When cubic BeCr2O4 [Fd-3m] is calculated with r²SCAN+U, the formation energy is -2.52 eV/atom.

When monoclinic FeMoO4 [P2/c] is calculated with r²SCAN+U, the donor d-state share of the VB top or acceptor d-state share of the CB bottom (whichever is smaller) is 68 %.

When trigonal Li2ThN2 [P-3m1] is calculated with r2SCAN, the formation energy is -1.21 eV/atom.

We ran HSE06 on monoclinic CuBe2AlSe4 [Pc] and found that its calculated band gap is 3.23 eV.

We ran r²SCAN+rVV10 on β-Ag2Te [P21/c] and found that its incompressibility is 65 GPa. Measurements on it find a bulk modulus of 66.48 GPa (monoclinic beta-Ag2Te, powder, 300 K, high-pressure XRD).

We ran r²SCAN with independent particles and HSE06's gap, at 589 nm on monoclinic ordered K0.5Li0.5PO3 [C2] (gap: HSE06, wavelength: 589, thickness: 500) and found that its n at 589 nm (for ħω < direct Eg) is 1.54 and its birefringence at 589 nm (if below the direct band gap) is 0.026.

When tetragonal ordered RhIn0.5Al0.5 [P4/mmm] is calculated with r2SCAN, the magnetic moment per atom is 0.00 μB per atom.

When triclinic Ba2Sn3O7(OH)2 [P-1] is calculated with r²SCAN+rVV10, the calculated minimum direct band gap is 1.91 eV.

We ran r²SCAN+rVV10 on monoclinic Na2NiSe2 [C2/m] and found that its density is 3.97 g cm⁻³, its formation energy with respect to competing phases is 46 meV/atom and its cohesive energy of the solid is 3.36 eV/atom.

We ran r²SCAN+rVV10 on orthorhombic HgTe [Pnma] and found that its gravimetric O2 uptake in the first step is 9.7 %.

When triclinic Ca2MnSbO6 [P-1] is calculated with r²SCAN+U, the density is 5.00 g cm⁻³ and the formation energy with respect to competing phases is 0 meV/atom.

We ran r2SCAN on orthorhombic CsSH [Pnma] and found that its magnetic moment per atom is 0.00 μB per atom.

When tetragonal BaZn2As2 [P4/mmm] is calculated with r²SCAN+rVV10, the formation energy is -0.63 eV/atom.

When monoclinic Li2CrVO4 [C2/m] is calculated with r²SCAN+U, the density is 4.24 g cm⁻³ and the formation energy with respect to competing phases is 2 meV/atom.

We ran PBE on orthorhombic TiNb2Sn [Ama2] and found that its formation energy is -0.21 eV/atom.

We ran r²SCANh on hexagonal BaZnSiO4 [P63] and found that its calculated band gap is 5.19 eV.

We ran G0W0@r²SCAN, before the exciton on LiAlS2 [Pmc21] and found that its one-shot GW bandgap before subtracting the exciton binding energy is 5.44 eV.

We ran r²SCAN+U+rVV10 on CsWCl4 [P4/mmm] and found that its formation energy is -1.39 eV/atom.

When rhombohedral KTi4CO4 [R-3m] (no spin) is calculated with r2SCAN, the formation energy is -2.29 eV/atom.

When tetragonal Mg2Ni5ZnB [I4/mmm] is calculated with r2SCAN, the volume per atom is 11.6 Å³ per atom.

When monoclinic MgSiO3 [Cc] is calculated with r2SCAN, the density is 2.46 g cm⁻³, the formation energy with respect to competing phases is 124 meV/atom and the cohesive energy of the solid is 5.92 eV/atom. As measured, MgSiO3 (enstatite, Pbca) has a density of 3.194 g/cm³ (X-ray density).

We ran HSE06 on monoclinic LiBaPb2MgF9 [Cm] and found that its calculated band gap is 6.07 eV.

We ran r²SCAN+rVV10 on tetragonal Rb2PdI2Br4 [I4/mmm] and found that its volume per atom is 33.4 Å³ per atom. Measurements on Rb2PdI2Br4 (I4/mmm) find a volume of 35.45 Å³/atom (diffraction).

We ran r²SCAN+rVV10 on monoclinic ordered Cs0.5Na0.5RuO3 [C2/m] and found that its formation energy is -1.41 eV/atom.